Simulation summary

[HISS] FePt2Zn [Pmmm], spins up-up-down: calculated band gap Eg = 0.00 eV
[DFT (PBEsol)] CrInTe₄ [P2/m], on the lattice of CrAuTe4: mean NN distance = 2.701 angstrom, ⟨dNN⟩ (In site, 4-fold coordination) = 2.928 angstrom
[EAM (force field)] Fe3CoPtNi7 [Pmm2]: polycrystalline shear modulus in the Voigt-Reuss-Hill approximation = 63.49 GPa, VRH Young's modulus = 169.2 GPa, VRH Poisson's ratio = 0.332, longitudinal wave speed cL in a polycrystal = 4.971 km s⁻¹, polycrystalline transverse sound velocity = 2.492 km s⁻¹, Debye characteristic temperature from elastic data = 371.2 K
[DFT (PBEsol)] Pt₂Cu₃Au₃ [P2/m], P2/m order with 53% unlike pairs: average volume per atom = 14.8 A^3/atom
[DFT (r2SCAN)] TiNbN₂ [R3̄m]: average volume per atom = 10.1 A^3/atom
[PBEsol+D3(BJ)] Ca₂CdO₃ [P3̄m1]: hole conductivity effective mass (directional harmonic mean) = 0.775 mₑ
[DFT (r2SCAN)] W₆NiGa [Pm3̄], +3.6% biaxial strain in the (110) plane, other dimensions held: mean NN distance = 2.589 angstrom, shortest W–X distance (X in the first shell) = 2.507 angstrom, longest W bond length in the first coordination shell = 3.142 angstrom
[DFT (r2SCAN)] ZrHfGaC [P3m1], on the lattice of ZrNbGaC: mean NN distance = 2.401 angstrom, ⟨dNN⟩ (Hf site, 3-fold coordination) = 2.226 angstrom
[GLLB-SC] BaSrGe₂Se₄ [P2/m], on the lattice of BaSrSn2Se4: CBM effective mass = 0.29 mₑ
[r2SCAN+rVV10] α-GeS, +5.4% shear strain between [010] and [001]: hole conductivity effective mass (directional harmonic mean) = 0.990 mₑ, median of the energy distribution of optical transitions = 4.386 eV, elastic strain energy = 8.190 meV per atom, shear stress component = 2.299 GPa; vs experiment: unstrained GeS (orthorhombic layered, Pnma): hole mass = 2.44 m_e (along c, 77 K, ARPES)
[PBEsol+D3] C4H8Cl2N8Zn [P21/c]: calculated band gap Eg = 4.54 eV
[PET-OMAD-S (machine-learned potential)] BaSrTe₂ [P4/mmm]: polycrystalline shear modulus in the Voigt-Reuss-Hill approximation = 17.86 GPa, VRH Young's modulus = 45.07 GPa, elastic constant C11 = 54.13 GPa, elastic constant C12 = 31.86 GPa, elastic constant C13 = 8.57 GPa, elastic constant C33 = 77.21 GPa
[DFT (r2SCAN)] La₄Ni₆Au₂SiGe₇ [I4̄2m], +2% biaxial strain in the (001) plane: D(E) averaged from about 0.4 eV below to about 0.4 eV above EF = 0.534 states/eV per atom, average in-plane stress (tensile positive) = 3.102 GPa
[MACE-MPA-0 (machine-learned potential)] Mn5V3 [Cmmm] (remark: without LO-TO splitting): maximum zone-center phonon frequency (no LO-TO splitting) = 269 cm⁻¹
[vdW-DF2] Pb₃CdSSe₃ [P4mm], +1% biaxial strain in the (001) plane: average volume per atom = 31.1 A^3/atom
[MACE-MPA-0 (machine-learned potential)] VNb₃C₂N₂ [P3m1]: lowest optical phonon frequency at Γ (imaginary shown as negative) = 86.20 cm⁻¹
[DFT (PBEsol)] Pt4Pd5 [I4/mmm], at 6 GPa: D(E) averaged from about 0.2 eV below to about 0.2 eV above EF = 1.302 states/eV per atom
[LAK] Ti₃Co₂Au₃ [P6̄2m]: D(E) averaged from about 0.2 eV below to about 0.2 eV above EF = 0.656 states/eV per atom
[hybrid DFT (HSE06)] BiTaO4 [Cmcm]: median of the energy distribution of optical transitions = 8.432 eV
[DFT (r2SCAN)] V3PO7 [R3m], spins up-up-down: net spin moment = 0.18 Bohr magnetons per atom
[PET-OMat-S (machine-learned potential)] Ti₇P₃ [P6₃mc]: bulk modulus = 139 GPa
[TM] PbCd₃Se₃Te [Pmm2]: calculated minimum direct band gap = 1.709 eV
[GW (G₀W₀@PBE)] Rb₅AgO₂Se [P4/mmm], on the lattice of Rb5AgO2Te: calculated minimum direct band gap = 2.462 eV
[revTPSS] MoPt [Pmma], +1% uniaxial strain along [100]: D(E) averaged from about 0.2 eV below to about 0.2 eV above EF = 0.727 states/eV per atom, mean Fermi velocity ⟨vF⟩ = 3.759 10⁵ m/s